First-principles data

| Formula | Space group | Theory | Volume per atom [A^3/atom] | experimental value |
|---|---|---|---|---|
| Ni<sub>3</sub>GaTe<sub>2</sub> | P6<sub>3</sub>/mmc | DFT (r2SCAN) | 18.7 | - |
| Sr<sub>3</sub>SnSe<sub>4</sub> | R-3m | r²SCAN+rVV10 | 29.7 | - |
| RaPb<sub>3</sub> | Pm-3m | r²SCAN+rVV10 | 34.4 | - |
| Hf<sub>2</sub>Br<sub>6</sub>Cl | P-1 | vdW-DF-cx | 30.3 | - |
| CaTaSbO<sub>6</sub> | P312 | DFT (r2SCAN) | 13.4 | - |
| Pb<sub>2</sub>BiF<sub>7</sub> | Imm2 | DFT (PBEsol) | 15.3 | - |
| double perovskite barium zinc tungstate | - | DFT (r2SCAN) | 13.4 | volume = 13.37 Å³/atom (diffraction) |
| SrScF5 | C2/c | DFT (r2SCAN) | 12.2 | - |
| Ti<sub>3</sub>Ta<sub>2</sub>Ga<sub>2</sub>C<sub>4</sub> | R-3m | DFT (r2SCAN) | 12.7 | - |
| ZrCu2 | I4/mmm | DFT (r2SCAN) | 15.2 | - |
| ordered ZnTe<sub>0.5</sub>Se<sub>0.5</sub> | R3m | r²SCAN+rVV10 | 25.2 | - |
| SrAuSn<sub>3</sub> | I4mm | DFT (PBE) | 28.7 | - |